Calculated properties

SG4 gives Ir7Pb (space group No. 225) a heat of formation of 0.3 eV per atom.
SCAN+rVV10 gives B2Al5As4Bi3 (space group R3m) (at 1 GPa) a density of electronic states g(E) within roughly 0.4 eV on either side of the Fermi level of 0.123 states/eV per atom.
r2SCAN+rVV10 gives CaRuPb2O6 (space group No. 148) (+3% [1-100] uniaxial strain) a density of electronic states g(E) within roughly 0.2 eV on either side of the Fermi level of 0.206 states/eV per atom, a spin polarisation in the vicinity of the Fermi level of 98.16 % and a max. atomic spin moment ms of 1.328 Bohr magnetons.
PET-OMAD-S (machine-learned potential) gives Nb4MoSi3C8 (space group No. 156) ((0001)-plane biaxial strain: +1.6%) a strain energy per atom of 6.183 meV/atom and a direction-averaged in-plane stress σip (positive for tension) of 4.931 GPa.
r²SCAN gives Ru7Al3 (space group No. 12) a mass per unit volume of 9.633 g/cm^3, a mean nearest-neighbour (NN) spacing of 2.550 Å, a cell parameter a of 12.52 Å, a unit-cell parameter b of 4.316 Å, a c lattice constant of 5.193 Å and a β angle of the conventional unit cell of 104.3 degrees.
PBEsol gives Al4B3N6P (space group No. 160) a cell volume per atom of 9 Å^3/atom.
LDA gives MnAu (space group No. 221) a magnetic moment of 0.0 μB/atom.
MACE-MPA-0 (machine-learned potential) gives Hf3Co8Cu (space group No. 160) a G_VRH of 59.81 GPa, a Young's modulus (Voigt–Reuss–Hill average) of 161.1 GPa, an elastic stiffness coefficient c11 of 262.3 GPa, an elastic stiffness coefficient c12 of 138.2 GPa, an elastic stiffness coefficient c13 of 128.2 GPa and an elastic stiffness coefficient c33 of 267.6 GPa.
GW (G₀W₀@r2SCAN) gives ordered Mg0.5Cd0.5Se0.5Te0.5 (space group No. 160) a theoretical bandgap of 2.2 eV.
HSE06 predicts that Y4RuNi3 (space group No. 123) has a theoretical bandgap of 0.0 eV.
MACE-MPA-0 (machine-learned potential) predicts that 2H-CuGaO2 (space group P63/mmc) (+2% uniaxial strain along [0001]) has a cell volume per atom of 12 Å^3/atom. Experimentally, unstrained CuGaO2 (R-3m) has a volume of 11.32 Å³/atom (diffraction).
r²SCAN predicts that Pt5LiAg2 (space group I4/mmm) (-3% biaxial strain in the (001) plane) has a cell parameter a of 3.794 Å, a c lattice constant of 16.49 Å, a mass per unit volume of 16.76 g/cm^3, a mean nearest-neighbour (NN) spacing of 2.683 Å, a min. Ag–1NN distance of 2.683 Å and a maximum first-shell Ag–neighbour separation r_max of 2.919 Å.
r²SCAN gives Mg2Zn3S5 (space group I-4m2) (on the lattice of Mg2Cd3S5) a me* of 0.21 m_e.
rigid-ion Morse (force field) predicts that ordered Ba0.5Sr0.5ZrO3 (space group No. 225) has a cell volume per atom of 15 Å^3/atom.
PET-OMat-S (machine-learned potential) gives LiSbSe2 (space group No. 166) (at the lattice parameters of InSbSe2) a G_VRH of 7.07 GPa, a Young's modulus (Voigt–Reuss–Hill average) of 18.51 GPa, an elastic stiffness coefficient c11 of 46.07 GPa, an elastic stiffness coefficient c12 of 9.41 GPa, an elastic stiffness coefficient c13 of 1.32 GPa and an elastic stiffness coefficient c33 of 33.20 GPa.
PBEsol predicts that Ga4Al3PAs6 (space group No. 160) has a me* of 0.06 m_e.